DFT results

With r2SCAN+D3(BJ), we obtain for a substitutional arsenic impurity at the sulfur site (next to 2 Pt and 1 Sn) in SnPtS4 (No. 12) (on 1 of 24 sublattice sites) a total spin magnetic moment of the cell of 0.999 μB and a largest atomic spin magnetic moment of 0.228 μB.

Calculations on the (100) surface of Cd4HgTe5 (I-4) (10.3 Å film) with DFT-PBEsol yield a mean nearest-neighbor separation of 2.717 angstrom, a film thickness (nucleus to nucleus) of 9.657 angstrom and a shortest interatomic contact of 2.651 angstrom.

Calculations on TaNbC2(11-20) (No. 187) (9.2 Å thick film) with DFT-PBEsol yield a density of states at the Fermi energy of 0.360 states/eV per atom.

With DFT (LDA), we obtain for InAl2P3(11-20) (No. 156) (6.0 Å thick film) an ionization potential of 5.7 eV.

With DFT-PBE, we obtain for a film, in (0001) orientation, of In (thickness ≈ 8 Å) a mean density of states in a window of roughly ±0.2 eV centred on E_F of 0.507 states/eV per atom.

Calculations on a neutral missing tellurium atom (next to 3 Cd and 1 Zn) in CdZnTe2 (No. 160) (28-atom simulation cell, with respect to the elemental phases) with DFT-r2SCAN yield a defect formation energy of 2.3 eV.

Calculations on Zn substituting for Al in Ta3AlC2 (P63/mmc) (25% Zn) with rSCAN yield a mean density of states in a window of roughly ±0.4 eV centred on E_F of 0.264 states/eV per atom.

With DFT-PBE, we obtain for PtPdSi (No. 189) a mean density of states in a window of roughly ±0.4 eV centred on E_F of 0.185 states/eV per atom.

With DFT-PBEsol, we obtain for MoSi(001) (No. 198) (9.8 Å thick film) a mean density of states in a window of roughly ±0.2 eV centred on E_F of 0.726 states/eV per atom.

With rev-vdW-DF2, we obtain for a substitutional arsenic impurity at the selenium site (next to 6 Sb) in GeSb2Se4 (No. 160) (on 1 of 16 sublattice sites) an a-axis length of 4.009 angstrom, a lattice constant c of 38.84 angstrom, a mean distance between the dopant and its 6 nearest neighbours of 2.934 angstrom and a volumetric strain based on volume per atom of -1.204 %.

With DFT (LDA), we obtain for SrInAl2Sb(11-20) (No. 156) (9.0 Å thick film) an E_vac − E_F of 3.5 eV.

Calculations on GaAlN2(11-20) (No. 156) (9.4 Å thick film) with PBE+D4 yield an E_vac − E_CBM of 3.4 eV.

With MACE-MPA-0+D3(BJ) (machine-learned potential), we obtain for Ga substituting for Zn in Mg3ZnO4 (P4/mmm) (1 in 4) an energy of substitution of 1.0 eV.

Calculations on HfZr2In3C6 (No. 6) with PET-OMAD-S (machine-learned potential) yield an E_form of 0.4 eV per atom.

With HSE06@PBE, we obtain for the (100) surface of InGaN2 (Pmn21) (6.7 Å film) a theoretical smallest direct gap of 1.954 eV. Experimentally, In0.5Ga0.5N (alloy, wurtzite, P63mc) has a band gap of 1.75 eV (film, 295 K, optical absorption).

With DFT-r2SCAN, we obtain for a substitutional silicon impurity at the aluminum site in GaAlP2 (No. 122) (on 1 of 8 sublattice sites) (remark: doubtful) a total spin magnetic moment of the cell of 0.478 μB and a largest atomic spin magnetic moment of 0.045 μB.

Calculations on Pb2SSe(110) (No. 123) (11.9 Å thick film) with r2SCAN+rVV10 yield an E_vac − E_CBM of 3.2 eV.

With PET-MAD-S 1.6 (machine-learned potential), we obtain for HfTaC2 (P-4m2) a volume per atom of 15 A^3/atom.

With DFT-PBEsol, we obtain for MgZn3O4(11-20) (No. 156) (4.9 Å thick film) an ionization potential of 5.8 eV.

Calculations on LaScTaNbO8 (C2) with DFT (LDA) yield a volume per atom of 12 A^3/atom.

With DFT-PBEsol, we obtain for Nb2CTe(100) (No. 44) (4.8 Å thick film) (remark: doubtful: it includes the strain energy of another functional's geometry) a surface formation energy of 1.2 J/m^2.

With optB88-vdW, we obtain for KNaH2(110) (No. 123) (15.4 Å thick film) an E_vac − E_CBM of 1.0 eV.

With DFT-PBE, we obtain for CaMgO4(001) (No. 14) (7.8 Å thick film) an ionization potential of 4.4 eV.

With PET-MAD-S 1.6 (machine-learned potential), we obtain for rock-salt MgSe(110) (No. 225) (5.8 Å thick film) a surface formation energy of 1.0 J/m^2.

With optB88-vdW, we obtain for PbZnS2 (No. 160) a theoretical width of the largest electronic gap close to E_F of 0.921 eV and a theoretical occupied-unoccupied gap of 0.921 eV.

Calculations on the (11-20) surface of MgZnO2 (R-3m) (9.0 Å film) with DFT-PBE yield a theoretical smallest direct gap of 1.226 eV. Measurements on MgZnO2 (alloy, P63mc) find a band gap of 4.5 eV (film).

Calculations on Ge5SSe2Te2 (No. 160) with SevenNet-0 (machine-learned potential) (remark: without LO-TO splitting) yield a highest optical phonon frequency at Γ of 213 1/cm.

With vdW-DF2, we obtain for the (11-20) surface of B2NP (R3m) (7.3 Å film) (remark: doubtful: it includes the strain energy of another functional's geometry) a surface formation energy of 0.4 J/m^2.

Calculations on Ga4AlSbAs4 (No. 8) with DFT-PBE (remark: doubtful: the gap is so narrow that the bands may be crossed or inverted) yield a theoretical E_gap of 0.1 eV.

With DFT (LDA), we obtain for a substitutional selenium impurity at the tellurium site in TeS3 (No. 229) (on 1 of 8 sublattice sites) an energy of substitution of -0.2 eV.

With PBE+rVV10L, we obtain for MgSc4CdAl2 (No. 166) a mean density of states in a window of roughly ±0.4 eV centred on E_F of 0.677 states/eV per atom.

Calculations on TiCoNiAl (No. 99) with DFT-PBE yield a mean density of states in a window of roughly ±0.2 eV centred on E_F of 0.915 states/eV per atom and an average Fermi velocity of 2.699 10⁵ m/s.